First-principles data

crystal  space group  system  functional  remark  result  observed
Cd4OS3  Pmn21  -  LAK  -  electron effective mass m* 0.16 m_0  -
SnTaMoS₆  No. 156  at 4.5 GPa  PBEsol+DMFT  -  maximum PM-phase persistent d-shell moment 0.197 Bohr magnetons; largest equal-time local magnetic moment of any d shell 1.826 Bohr magnetons; quasiparticle mass renormalization 1.078  -
infinite-layer SrCuO₂  -  +0.75% uniaxial strain along [001]  rMS-RPBEl  -  average volume per atom 13.8 Å³/atom  -
ZrTe₂  No. 166  -  r²SCAN+D3(BJ)  -  elastic tensor component C13 8.94 GPa; elastic tensor component C33 34.44 GPa; elastic tensor component C44 4.64 GPa; νH 0.280  -
Fr₂PdF₅  No. 123  +1% biaxial strain in the (001) plane, other dimensions held  r²SCAN  -  theoretical energy gap 0.00 eV  -
CuS  No. 15  -  r²SCAN  -  density of states N(E) averaged over approximately EF ± 0.4 eV 0.375 states/eV per atom; G_Hill 20.77 GPa; Hill-averaged Young's modulus 55.22 GPa; νH 0.329; polycrystalline longitudinal sound velocity 4.081 km/s; vt (polycrystal) 2.059 km/s  -
Ag₂HfCl₆  No. 148  -  rev-vdW-DF2  -  electron effective mass m* 1.28 m_0  -
MgTiIrGa  No. 216  -  r²SCAN0  -  theoretical min. direct gap 2.573 eV  -
Ta3Zr2CN4  P3m1  -  PBEsol  -  average volume per atom 11.3 Å³/atom  -
Ni₆InGaN  No. 131  -  PBEsol  -  formation energy from the elements -0.24 eV per atom  -
Sr₂CuO₂I  No. 166  -0.8% biaxial strain in the (0001) plane  r²SCAN  -  energy difference ΔE with respect to the unstrained lattice 1.137 meV per atom; average in-plane normal stress (+ tensile, − compressive) -0.836 GPa  -
TaNb₃As₂P₂  No. 8  +2.25% biaxial strain in the (001) plane  r²SCAN  -  unit-cell parameter a 12.34 Å; lattice parameter b 3.468 Å; unit cell dimension c 6.688 Å; ρ 8.129 g/cm3; ⟨dNN⟩ 2.571 Å; minimum first-shell distance around P 2.536 Å  -
In3GaSe4  P3m1  -2.4% uniaxial strain along [11-20]  LDA  -  reciprocal of the direction-averaged inverse hole effective mass 0.133 m_0  -
Ni₂AgS₄  No. 10  at 3 GPa  PBEsol  -  density of states N(E) averaged over approximately EF ± 0.4 eV 0.423 states/eV per atom  -
IrNiAg3Pt2  Cm  -  r²SCAN  -  density of states N(E) averaged over approximately EF ± 0.2 eV 0.689 states/eV per atom; spin polarisation near the Fermi level -33.41 %; largest atomic spin magnetic moment 1.032 Bohr magnetons  -
Mg5SSeTe3  R3m  -2.4% uniaxial strain along [1-100]  MACE-MPA-0+D3(BJ) (machine-learned potential)  -  energy difference ΔE with respect to the unstrained lattice 2.163 meV per atom; uniaxial tensile stress (negative in compression) -0.933 GPa  -
Cd₂Zn₄S₅Te  No. 143  -4.5% biaxial strain in the (0001) plane  PBEsol  -  average volume per atom 20.9 Å³/atom  -
Hg3Zn2CdSe3Te3  Cm  -  PET-MAD-S 1.6 (machine-learned potential)  -  min. optical phonon freq. at Γ (imag. as negative) 27.85 cm-1  -
C₁₀H₁₆N₂O₃S₄  No. 15  -  rVV10  -  theoretical energy gap 2.74 eV  -
Co₃NiIn₁₂  No. 38  at 3 GPa  r²SCAN  -  longest Co bond length in the first coordination shell 2.884 Å; relative volume variation -3.465 %  -
MnB  Cmcm  -0.8% biaxial strain in the (010) plane  LDA  -  density of states N(E) averaged over approximately EF ± 0.2 eV 0.511 states/eV per atom; Fermi velocity averaged over the Fermi surface 3.062 10⁵ m/s; spin polarisation near the Fermi level 9.87 %  -
Ga₇P₄As₃  No. 160  -  GW (G0W0@r²SCAN)  -  theoretical energy gap 1.88 eV  -
USi₃  No. 221  +0.5% biaxial strain in the (001) plane  r²SCAN+rVV10  -  average volume per atom 16.1 Å³/atom  unstrained USi3 (Pm-3m): volume = 16.44 Å³/atom (diffraction)
CsHgTlCl₆  No. 149  +3% uniaxial strain along [11-20], other dimensions held  HSE06  -  theoretical min. direct gap 3.285 eV; energy difference ΔE with respect to the unstrained lattice 1.796 meV per atom; uniaxial tensile stress (negative in compression) 0.652 GPa  -
BaMgIn₃  No. 119  -  BEEF-vdW  -  density of states N(E) averaged over approximately EF ± 0.2 eV 0.340 states/eV per atom  -
AuHg₂AlSe₄  No. 121  -  r²SCAN  -  ρ 7.276 g/cm3; ⟨dNN⟩ 2.504 Å; unit-cell parameter a 6.018 Å; unit cell dimension c 11.86 Å; average distance from the Au site to its 4 nearest neighbors 2.621 Å  -
Mg₂PdAl  No. 123  -3.6% uniaxial strain along [100], other dimensions held  PBEsol  -  density of states N(E) averaged over approximately EF ± 0.2 eV 0.331 states/eV per atom; Fermi velocity averaged over the Fermi surface 9.175 10⁵ m/s; energy difference ΔE with respect to the unstrained lattice 6.884 meV per atom; uniaxial tensile stress (negative in compression) -3.683 GPa  -
2H-CuAlO2  P63/mmc  -  SCAN+rVV10  doubtful  reciprocal of the direction-averaged inverse hole effective mass 4.955 m_0  CuAlO2 (delafossite 3R, R-3m): hole mass = 0.9 m_e (single crystal, in the basal plane, 300 K, ARPES)
CClF3  Cmc21  -  HSE06+D3  -  theoretical min. direct gap 8.695 eV  -
TaMo₁₅  No. 221  -  HSE06  without LO-TO splitting  top zone-centre optical mode 279 cm-1  -
CrRh₃  No. 221  +3.6% uniaxial strain along [111]  MN15-L  doubtful  theoretical energy gap 0.00 eV  -
rhombohedral perovskite LaAlO₃  -  -  vdW-DF2  doubtful  reciprocal of the direction-averaged inverse hole effective mass 1.686 m_0  -